Calculated properties

We ran TASK on the (010) surface of CsRbIn2O2 in Cm (7.1 Å film) (remark: doubtful: the cells may differ in a second way, such as a distortion that only some of them made, so their differences needn't come from the stated change) and found that its IP is 3.18 eV.

We ran r2SCAN meta-GGA on a neutral vacant aluminum site (site 1 of 3) in Hf2CoAl8 in P4/mmm (33-atom supercell) and found that its mean radial displacement of the defect's first coordination shell (positive outward) is -0.019 angstrom and its maximum host-atom displacement Δr_max is 0.056 angstrom.

When a (010) film of GaAl2N3 (about 14 Å thick ({110} on the underlying cubic axes)) is calculated with r2SCAN meta-GGA, the electron affinity is 3.08 eV.

We ran DFT (PBEsol) on yttrium-site tantalum in ThSi2-type YSi2 in I4_1/amd (1 of 10 replaced) and found that its substitution energy E_sub is 2.79 eV.

We ran rVV10 on bromine-site selenium in Sn3Br2I4 in P-3m1 (25% Se doping) (remark: doubtful: the moment doesn't fit the electron count, so bands are partly filled on this k-mesh) and found that its net magnetic moment of the simulation cell (spin only) is 0.520 μB and its largest on-site spin moment is 0.228 μB.

We ran HSE06 hybrid DFT on IrNiCu4Ag in Cm and found that its E_f is 0.20 eV/atom.

When a neutral vacant selenium site in Zn4S2SeTe in P-4m2 (32-atom simulation cell, with respect to the elemental phases) is calculated with DFT-LDA (remark: doubtful: it includes the strain energy of another functional's geometry), the formation energy is 4.05 eV.

Measurements on PbS (Fm-3m) find a volume of 26.06 Å³/atom (250 K, diffraction). When galena (PbS) is calculated with SCAN+rVV10, the V/N is 26.1 Å^3/atom.

We ran SCAN on a neutral Sc vacancy (site 2 of 4) in Y2Sc4InN7 in Imm2 (28-atom cell, from the pure elements) (remark: doubtful: it includes the strain energy of another functional's geometry) and found that its formation energy is 9.88 eV.

We ran r2SCAN meta-GGA on neutral cobalt on the silicon site in Mn2CoSi in I4/mmm (32-atom supercell) (remark: doubtful: the cell may not be fully relaxed) and found that its density of states within about 0.4 eV of the Fermi energy is 0.606 states/eV per atom and its net magnetic moment of the simulation cell (spin only) is 54.52 μB.

We ran HISS on a BaRh2Zn2(100) slab in I4/mmm (film thickness 11.2 Å) (remark: doubtful) and found that its density of states within about 0.2 eV of the Fermi energy is 0.288 states/eV per atom.

We ran DFT (PBEsol) on ordered Mg0.5Zn0.5Te in Pmn2_1 and found that its Hill-averaged shear modulus GH is 16.37 GPa, its Young's modulus (Voigt–Reuss–Hill average) is 43.56 GPa, its ν (Hill average) is 0.330, its polycrystalline longitudinal sound velocity is 3.715 km s⁻¹, its aggregate shear-wave velocity VS is 1.870 km s⁻¹ and its Debye temperature from elastic constants is 199.7 K.